First-principles data

[PBEsol+D3(BJ)] Cd4Se3Te [P3m1] (remark: doubtful: the gap is so narrow that the bands may be crossed or inverted): computed electronic band gap = 0.1 eV
[GGA-PBEsol] A15 Nb₃Au, +1.5% uniaxial strain along [110]: average volume per atom = 17 A^3/atom; vs measured: unstrained Nb3Au (Pm-3n): volume = 17.56 Å³/atom (diffraction)
[PBE+D3(BJ)] monoclinic AgH₄GaO₄ [P2/m], at 2 GPa: harmonic mean of the directional hole effective masses = 2.323 m_e
[GGA-PBE] MgTa2O6 [P42/mnm]: harmonic mean of the directional hole effective masses = 1.856 m_e
[RPBE] CaMgB8 [Pmn21] (remark: doubtful: the gap is so narrow that the bands may be crossed or inverted): computed lowest direct band-gap energy E_dir = 1.210 eV
[GGA-PBE] cubic lead hafnate [Pm3̄m], at 3 GPa: electron effective mass = 0.26 m_e
[r²SCAN] Nb7MoN8 [Pmm2], +2.4% biaxial strain in the (010) plane, other dimensions held: DOS within ~0.4 eV of E_F = 0.217 states/eV per atom, energy difference ΔE with respect to the unstrained lattice = 29.51 meV atom⁻¹, average in-plane stress (tensile positive) = 17.94 GPa
[GGA-PBEsol] rhombohedral InBNSb [R3m], -1.5% uniaxial strain along [11-20]: computed electronic band gap = 0.0 eV
[GGA-PBEsol] trigonal AlBNP [P3m1], -1% biaxial strain in the (0001) plane (remark: doubtful): ε_∞ (isotropic average) = 7.505, directionally averaged long-wavelength refractive index = 2.740
[MACE-MPA-0 (machine-learned potential)] tetragonal Zr₂SnGeO₈ [I4̄2m]: Voigt–Reuss–Hill shear modulus = 66.65 GPa, VRH-averaged elastic modulus E = 180.4 GPa, C11 = 366.3 GPa, C12 = 153.0 GPa, C13 = 126.8 GPa, C33 = 311.5 GPa
[PBE+D3(BJ)] Mo4SSe7 [P3m1]: ΔE_f = -0.7 eV per atom
[PET-OMat-S (machine-learned potential)] monoclinic In₂Ga₂PAs₃ [Pm]: average volume per atom = 26 A^3/atom
[GGA-PBEsol] orthorhombic MoNb₄N₅ [Immm]: ΔE_f = -1.0 eV per atom
[GGA-PBEsol] Ta3VC4 [P21/m], +2% biaxial strain in the (001) plane, other dimensions held: computed electronic band gap = 0.0 eV
[HSE06] iron selenide, 2D sheet (remark: doubtful: this k-mesh is coarse for a metal): work function = 4.4 eV
[MACE-MPA-0 (machine-learned potential)] orthorhombic Fe₂CoPd [Cmmm]: Voigt–Reuss–Hill shear modulus = 59.31 GPa, VRH-averaged elastic modulus E = 157.6 GPa, Poisson's ratio (Voigt–Reuss–Hill average) = 0.329, longitudinal wave velocity of the polycrystalline aggregate = 5.109 km s⁻¹, shear sound speed (polycrystalline) = 2.581 km s⁻¹, θ_D from the mean sound velocity = 367.2 K